Simulation summary

| compound | symmetry | case | experiment | method | remark | result |
|---|---|---|---|---|---|---|
| (110) La4GeP2 surface | Cmcm | 8.1 Å thick | - | r2SCAN meta-GGA | - | E_vac − E_F 2.32 eV |
| Ga4Al2PAs5 | Pm | neutral point defect V_Al (site 2 of 2), 24-atom simulation cell | - | DFT (PBEsol) | doubtful: the moment doesn't fit the electron count, so bands are partly filled on this k-mesh | total spin moment per cell 0.775 μ_B; maximum atom-resolved spin moment 0.111 μ_B |
| (001) CsAuTeSe2 surface | C2/c | 3.6 Å thick | - | DFT (PBEsol) | - | IP 4.94 eV |
| NbCoAl5 | P4/mmm | Ir substituting for Co, 1 in 4 | - | r2SCAN+rVV10 | - | near-Fermi-level density of states (DOS, window half-width ≈ 0.4 eV) 0.439 states/eV per atom |
| NbW3S7Se | Cm | - | - | rVV10 | - | near-Fermi-level density of states (DOS, window half-width ≈ 0.4 eV) 0.309 states/eV per atom |
| MgZr3Co2 | P4/mmm | - | - | DFT (PBEsol) | - | bulk modulus B 95 GPa |
| ordered Cd0.5Zn1.5SiO4 | Imm2 | - | - | r2SCAN meta-GGA | - | a-axis lattice constant 5.672 angstrom; unit-cell edge length b 5.907 angstrom; lattice parameter c 8.654 angstrom |
| Ta3Al2C | P4132 | point defect Ge_C, on 1 of 4 sublattice sites | - | MACE-MPA-0 (machine-learned potential) | - | substitution energy E_sub 3.14 eV |
| Ca4Sb2N | - | (100)-oriented slab, roughly 10 angstroms thick, using the ordered phase's crystallographic axes | - | DFT (PBEsol) | - | E_vac − E_F 3.95 eV |
| InGa2NAs2 | Imm2 | point defect Si_Ga (next to 4 As), doped with 10% silicon | - | r2SCAN meta-GGA | - | a-axis lattice constant 3.805 angstrom; unit-cell edge length b 3.871 angstrom; lattice parameter c 16.29 angstrom; avg. dopant–NN distance (4 neighbors) 2.343 angstrom; volume change per atom -0.037 % |
| HfCoSi | Pnma | point defect W_Hf, doped with 12.5% tungsten | - | r2SCAN meta-GGA | - | a-axis lattice constant 6.299 angstrom; unit-cell edge length b 3.769 angstrom; lattice parameter c 7.042 angstrom; avg. dopant–NN distance (16 neighbors) 2.915 angstrom; volume change per atom -2.002 % |
| Ga2S2Te | I41md | point defect Pd_Ga, on 1 of 12 sublattice sites | - | r2SCAN meta-GGA | - | a-axis lattice constant 7.185 angstrom; lattice parameter c 10.16 angstrom; avg. dopant–NN distance (4 neighbors) 2.431 angstrom; volume change per atom 0.618 % |
| Ba2AgCuTe2F2 | P-4m2 | neutral F vacancy (site 2 of 2), 32-atom cell | - | r2SCAN meta-GGA | - | mean outward relaxation of the nearest neighbours around the defect 0.047 angstrom; largest host-atom relaxation distance 0.047 angstrom |
| diboron trioxide-II | - | - | a = 7.803 Å (XRD, on the paper's own axes) | HSE06 hybrid DFT | - | a-axis lattice constant 7.799 angstrom; unit-cell edge length b 4.618 angstrom; lattice parameter c 4.125 angstrom |
| Zr4HfTaMo2C8 | C2/m | - | - | DFT (PBEsol) | - | near-Fermi-level density of states (DOS, window half-width ≈ 0.4 eV) 0.336 states/eV per atom; formation energy referenced to the P2/m phases of Zr2TaMoC4 and Zr2HfMoC4 -0.785 meV/atom |
| Cs2ZrSe3 | Cmcm | neutral Se vacancy (6-fold site), 24-atom cell | - | HSE06 hybrid DFT | - | mean outward relaxation of the nearest neighbours around the defect 0.491 angstrom; largest host-atom relaxation distance 1.190 angstrom |
| SrRhZn | - | (100)-oriented slab, ~9 Å thick, indexed on the ordered crystal's axes, outermost Rh replaced by Co | - | DFT (PBEsol) | doubtful | near-Fermi-level density of states (DOS, window half-width ≈ 0.2 eV) 0.572 states/eV per atom |
| La2Pt4CuSi3 | C222 | neutral point defect V_Si (5-fold site), 40 atoms per supercell, pure elements as reference | - | HSE06 hybrid DFT | doubtful: it includes the strain energy of another functional's geometry | formation enthalpy 2.42 eV |
| Fe11Si5 | Pm-3m | - | - | HSE06 hybrid DFT | - | near-Fermi-level density of states (DOS, window half-width ≈ 0.4 eV) 0.406 states/eV per atom; spin polarization near the Fermi level -46.50 %; maximum atom-resolved spin moment 3.081 μ_B |
| Cd3Tl2Sb3 | P-1 | Se substituting for Sb (next to 3 Cd and 1 Sb), 1 in 12 | - | SCAN+rVV10 | doubtful: it includes the strain energy of another functional's geometry | substitution energy E_sub -0.31 eV |
| Pt3Pd5 | R-3m | point defect Ni_Pd (site 3 of 3), on 1 of 20 sublattice sites | - | MACE-MPA-0 (machine-learned potential) | - | substitution energy E_sub 0.00 eV |
| Cd2HgSeTe2 | C2 | Sb substituting for Te, 1 in 8 | - | HSE06 hybrid DFT | doubtful: it includes the strain energy of another functional's geometry | substitution energy E_sub 1.50 eV |
| Mg2NiAg | P4/mmm | - | - | DFT (PBEsol) | - | bulk modulus B 83 GPa |
| (100) MgPbSe2 surface | C2/m | 4.0 Å thick | - | HSE12 | - | IP 5.42 eV |
| (100) Au8In surface | C2/m | 12.9 Å thick | - | HSE12s | doubtful: it includes the strain energy of another functional's geometry | surface energy 0.92 J/m^2 |
| La2CuAl3 | P63/mmc | neutral point defect V_Cu, 36-atom simulation cell | - | r2SCAN+SOC | - | near-Fermi-level density of states (DOS, window half-width ≈ 0.4 eV) 0.534 states/eV per atom |
| Sc2HfB6 | P6/mmm | neutral point defect Hf_Sc, 27 atoms per supercell, pure elements as reference | - | HSE06 hybrid DFT | doubtful: it includes the strain energy of another functional's geometry | formation enthalpy -0.58 eV |
| TaNi6Ga | P4/mmm | - | - | OFR2 | - | near-Fermi-level density of states (DOS, window half-width ≈ 0.4 eV) 0.441 states/eV per atom |
| SnS | Amm2 | Al substituting for Sn (4-fold site), 4.17% Al | - | r2SCAN+rVV10 | - | a-axis lattice constant 3.928 angstrom; unit-cell edge length b 9.362 angstrom; lattice parameter c 8.320 angstrom; avg. dopant–NN distance (4 neighbors) 2.281 angstrom; volume change per atom -0.534 % |
| B2 PdAl | Pm-3m, #221 | Bi on the Al site, site fraction 1/16 | - | optB88-vdW | doubtful: it includes the strain energy of another functional's geometry | substitution energy E_sub 2.54 eV |
| Hf4Se5Te3 | Pm | neutral H interstitial, 24-atom cell | - | rVV10 | - | near-Fermi-level density of states (DOS, window half-width ≈ 0.4 eV) 0.237 states/eV per atom |
| La4GeP2Se | P2/m | - | - | MVS | - | near-Fermi-level density of states (DOS, window half-width ≈ 0.4 eV) 0.239 states/eV per atom |